PBEsol+D3(BJ) predicts that CaRbBrI2(010) surface (P2_1/m) (4.6 Å thin film) has a CBM depth below vacuum of 2.4 eV.
r²SCAN predicts that Zr3Ti2TaN6 (zirconium titanium tantalum nitride) (C2/m) has an E_f of -1.8 eV atom⁻¹.
PBEsol predicts that Li substituting for Zn in Y2Co2Zn (P4/mbm) (1 in 6) (remark: doubtful: the cells may be in different spin or electronic states, so their differences needn't come from the stated change) has a substitution energy E_sub of 0.7 eV.
WC gives In replacing Sn (In_Sn) in Ba3LaSn2O9 (barium lanthanum tin oxide) (P-3m1) (substituted fraction x = 1/4) an electronic DOS in a window of about ±0.4 eV centered on the Fermi energy of 0.714 states/eV per atom.
r2SCAN+rVV10 gives Ti7Mn2 (C2/m) an E_f of -0.1 eV atom⁻¹.
r²SCAN gives Ru substituting for Ti in MoSi2-type Ti2Pd (I4/mmm) (1 in 18) a lattice parameter a of 3.100 Å, a cell parameter along the c axis of 9.918 Å, an avg. dopant–NN distance (14 neighbors) of 2.953 Å and a volume change per atom of -0.494 %.
HSE06 gives the (110) surface of V4Pt5Au (P4/mmm) (3.8 Å film) an electronic DOS in a window of about ±0.2 eV centered on the Fermi energy of 0.757 states/eV per atom.
PET-OMat-S (machine-learned potential) gives zeta-Sn3Cu10 (P6_3/m) an E_f of 0.0 eV atom⁻¹.
r²SCAN predicts that a neutral Pd monovacancy (V_Pd) in Fe4RhPd4 intermetallic (I4/mmm) (27 atoms/cell) has a mean outward relaxation of the nearest neighbours around the defect of -0.054 Å and a largest displacement of a host atom of 0.281 Å.
LDA predicts that NbPd2 (I4/mmm) has an electronic DOS in a window of about ±0.2 eV centered on the Fermi energy of 0.729 states/eV per atom and an average Fermi velocity of 3.196 10⁵ m/s.
HISS predicts that NbSiC2 (Pmn21) has an electronic DOS in a window of about ±0.2 eV centered on the Fermi energy of 0.281 states/eV per atom.
LDA gives a neutral Cs monovacancy (V_Cs) in Cs2TiP2 (cesium titanium phosphide) (Ibam) (30-atom cell, μ_i = μ_i(pure element)) (remark: doubtful: it includes the strain energy of another functional's geometry) a formation energy E_f of 2.0 eV.
optB86b-vdW+SOC predicts that U2AsN2 (P-3m1) has an electronic DOS in a window of about ±0.2 eV centered on the Fermi energy of 1.757 states/eV per atom, a maximum atom-resolved spin moment of 1.003 μB and a maximum absolute m_orb over all atomic sites of 1.553 μB. In the lab, it shows an ordered moment of 1.6 μB (for U, 4 K, neutron diffraction).
HSE06+D3(BJ) predicts that a nanosheet of Zr2TiTe6 (zirconium titanium telluride) (C2/m) (2-layer) has an electronic DOS in a window of about ±0.2 eV centered on the Fermi energy of 0.203 states/eV per atom.
HSE06 gives VCsAsPS7 (P1) a maximum atom-resolved spin moment of 1.881 μB and an E_mix (ref. CsVP2S7 and CsVAs2S7, both C2) of -1.111 meV per atom.
r²SCAN predicts that the (11-20) surface of SnHgS2 (P-3m1) (7.3 Å film) has a nearest-neighbor distance averaged over all atoms of 2.633 Å, a film thickness t from the outermost nuclear positions of 7.122 Å and a smallest interatomic separation of 2.406 Å.